Simulation summary

Formula	Symmetry	Case	Method	Atomic volume [A^3/atom]	observed
ordered AgNbSe0.5S2.5	Cm	-	PBEsol	18.2	-
C2H4Sb4	Cc	at a pressure of 3 GPa	r²SCAN+D3(BJ)	15.9	-
HfIr2Cu	P4/mmm	-	PBEsol	14.6	-
C26H12S8	P-1	at a pressure of 2 GPa	rVV10	11.3	C26H12S8 (P-1) at ambient pressure: volume = 12.85 Å³/atom (113 K, diffraction)